{"compound": "TaMn2Ga", "space_group": "Fm-3m", "method": "r²SCAN", "density [g/cm³]": 10.29, "mean distance to the nearest neighbour [Å]": 2.663, "lattice constant a [Å]": 6.151, "mean distance from the Ta site to its 8 nearest neighbours [Å]": 2.663}
{"compound": "Mg₃Pb₃Cu₄In₄", "space_group": "C2/m", "system": "C2/m ordering, 75% unlike pairs", "method": "GGA-PBEsol", "density [g/cm³]": 8.090, "mean distance to the nearest neighbour [Å]": 2.864, "lattice constant a [Å]": 6.304, "lattice constant b [Å]": 6.072, "lattice constant c [Å]": 15.19, "β of the conventional cell [°]": 96.06}
{"compound": "MoAl₅", "space_group": "P6₃22", "method": "r²SCAN", "density [g/cm³]": 4.222, "mean distance to the nearest neighbour [Å]": 2.738, "lattice constant a [Å]": 4.873, "lattice constant c [Å]": 8.831, "shortest distance from Mo to another atom [Å]": 2.736, "lab value": "a = 4.912, c = 8.86 Å (diffraction); MoAl5 (phase not stated): density 3.981 g/cm³ (X-ray)"}
{"compound": "AuCu3-type ScPd₃", "method": "GGA-PBEsol", "density [g/cm³]": 9.866, "mean distance to the nearest neighbour [Å]": 2.788, "lattice constant a [Å]": 3.943, "mean distance from the Sc site to its 12 nearest neighbours [Å]": 2.788, "lab value": "a = 3.958 Å (diffraction)"}
{"compound": "Pr₂Zr₂O₅S₂", "space_group": "I4/mmm", "method": "GGA-PBEsol", "density [g/cm³]": 5.395, "mean distance to the nearest neighbour [Å]": 2.269, "lattice constant a [Å]": 3.965, "lattice constant c [Å]": 23.83, "mean distance from the Zr site to its 5 nearest neighbours [Å]": 2.044}
{"compound": "A15-type V₃Ge", "system": "[110] axis strained uniaxially by +1%", "method": "r²SCAN", "density [g/cm³]": 7.032, "mean distance to the nearest neighbour [Å]": 2.431, "shortest distance from Ge to its first shell of neighbours [Å]": 2.645, "longest distance from Ge to its first shell of neighbours [Å]": 2.654, "mean transverse strain [%]": -0.392}
{"compound": "CoCu4In", "space_group": "F-43m", "system": "+1.6% biaxial strain in the (001) plane", "method": "r²SCAN", "remark": "doubtful: the cells may be in different spin or electronic states, so their differences needn't come from the stated change", "density [g/cm³]": 8.857, "mean distance to the nearest neighbour [Å]": 2.528, "shortest distance from In to its first shell of neighbours [Å]": 2.808, "longest distance from In to its first shell of neighbours [Å]": 2.965, "strain normal to the (001) plane [%]": -1.474}
{"compound": "LaAu₄Ag", "space_group": "F-43m", "method": "r²SCAN", "density [g/cm³]": 13.97, "mean distance to the nearest neighbour [Å]": 2.939, "lattice constant a [Å]": 7.893, "mean distance from the Au site to its 6 nearest neighbours [Å]": 2.791}
{"compound": "CaAg₂Ga₃", "space_group": "P6/mmm", "method": "r²SCAN", "density [g/cm³]": 6.720, "mean distance to the nearest neighbour [Å]": 2.793, "lattice constant a [Å]": 5.474, "lattice constant c [Å]": 4.427, "mean distance from the Ca site to its 18 nearest neighbours [Å]": 3.400}
{"compound": "WTaCo3Ir", "space_group": "R3m", "method": "GGA-PBEsol", "density [g/cm³]": 15.80, "mean distance to the nearest neighbour [Å]": 2.471, "lattice constant a [Å]": 4.687, "lattice constant c [Å]": 12.16, "mean distance from the W site to its 16 nearest neighbours [Å]": 2.842}
{"compound": "Pb₃Ge₅", "space_group": "R3m", "method": "r²SCAN", "density [g/cm³]": 7.206, "mean distance to the nearest neighbour [Å]": 2.628, "lattice constant a [Å]": 3.926, "lattice constant c [Å]": 51.00, "mean distance from the Pb site to its 4 nearest neighbours [Å]": 3.227}
{"compound": "NaLaCu₂I₆", "space_group": "R-3", "method": "GGA-PBEsol", "density [g/cm³]": 4.674, "mean distance to the nearest neighbour [Å]": 2.639, "lattice constant a [Å]": 7.606, "lattice constant c [Å]": 22.35, "mean distance from the Cu site to its 6 nearest neighbours [Å]": 3.463}
{"compound": "Ba2UCdO6", "space_group": "Fm-3m", "method": "GGA-PBEsol", "density [g/cm³]": 7.535, "mean distance to the nearest neighbour [Å]": 2.276, "lattice constant a [Å]": 8.598, "mean distance from the Cd site to its 4 nearest neighbours [Å]": 2.236}
{"compound": "La₂NBr₂", "space_group": "P-3m1", "method": "r2SCAN+D3(BJ)", "density [g/cm³]": 5.706, "mean distance to the nearest neighbour [Å]": 2.799, "lattice constant a [Å]": 3.893, "lattice constant c [Å]": 10.02, "mean distance from the N site to its 6 nearest neighbours [Å]": 2.645}
{"compound": "CdAsP", "space_group": "R3m", "method": "GGA-PBEsol", "density [g/cm³]": 6.026, "mean distance to the nearest neighbour [Å]": 2.579, "lattice constant a [Å]": 3.508, "lattice constant c [Å]": 16.93, "mean distance from the Cd site to its 12 nearest neighbours [Å]": 3.225}
{"compound": "Pt₇Ge", "space_group": "Fm-3m", "system": "[110] axis strained uniaxially by -1%", "method": "r²SCAN", "density [g/cm³]": 19.55, "mean distance to the nearest neighbour [Å]": 2.759, "shortest distance from Ge to its first shell of neighbours [Å]": 2.759, "longest distance from Ge to its first shell of neighbours [Å]": 2.799, "mean transverse strain [%]": 0.407}
{"compound": "Ti₃Pt₂NiSi₃", "space_group": "Cc", "method": "HSE", "density [g/cm³]": 7.902, "mean distance to the nearest neighbour [Å]": 2.439, "lattice constant a [Å]": 7.032, "lattice constant b [Å]": 12.19, "lattice constant c [Å]": 7.034, "β of the conventional cell [°]": 109.4}
{"compound": "MgCdSi₂As₄", "space_group": "Aem2", "method": "r²SCAN", "density [g/cm³]": 4.283, "mean distance to the nearest neighbour [Å]": 2.395, "lattice constant a [Å]": 8.341, "lattice constant b [Å]": 8.172, "lattice constant c [Å]": 11.21}
{"compound": "Ge₃SnS₃Te", "space_group": "Amm2", "method": "r²SCAN", "density [g/cm³]": 4.836, "mean distance to the nearest neighbour [Å]": 2.597, "lattice constant a [Å]": 3.857, "lattice constant b [Å]": 11.46, "lattice constant c [Å]": 8.708, "mean distance from the Ge site to its 6 nearest neighbours [Å]": 2.897}
{"compound": "RuAuP", "space_group": "F-43m", "method": "r²SCAN", "density [g/cm³]": 11.81, "mean distance to the nearest neighbour [Å]": 2.467, "lattice constant a [Å]": 5.698, "mean distance from the Au site to its 4 nearest neighbours [Å]": 2.467}
{"compound": "MgSnF₆", "space_group": "P-31c", "method": "r²SCAN", "density [g/cm³]": 4.221, "mean distance to the nearest neighbour [Å]": 1.979, "lattice constant a [Å]": 4.990, "lattice constant c [Å]": 9.376, "mean distance from the Sn site to its 6 nearest neighbours [Å]": 1.980}
{"compound": "Sn₂SSe₃", "space_group": "P3m1", "method": "r2SCAN+D3(BJ)", "density [g/cm³]": 5.748, "mean distance to the nearest neighbour [Å]": 2.724, "lattice constant a [Å]": 3.733, "lattice constant c [Å]": 12.12, "mean distance from the Sn site to its 6 nearest neighbours [Å]": 2.733}
{"compound": "Pb3Sn2MgS6", "space_group": "C2/m", "method": "GGA-PBEsol", "density [g/cm³]": 6.268, "mean distance to the nearest neighbour [Å]": 2.771, "lattice constant a [Å]": 17.75, "lattice constant b [Å]": 4.057, "lattice constant c [Å]": 8.165, "β of the conventional cell [°]": 104.1}
{"compound": "HfNbCSi", "space_group": "P-3m1", "method": "r²SCAN", "density [g/cm³]": 8.826, "mean distance to the nearest neighbour [Å]": 2.351, "lattice constant a [Å]": 3.240, "lattice constant c [Å]": 12.89, "mean distance from the Si site to its 12 nearest neighbours [Å]": 2.987}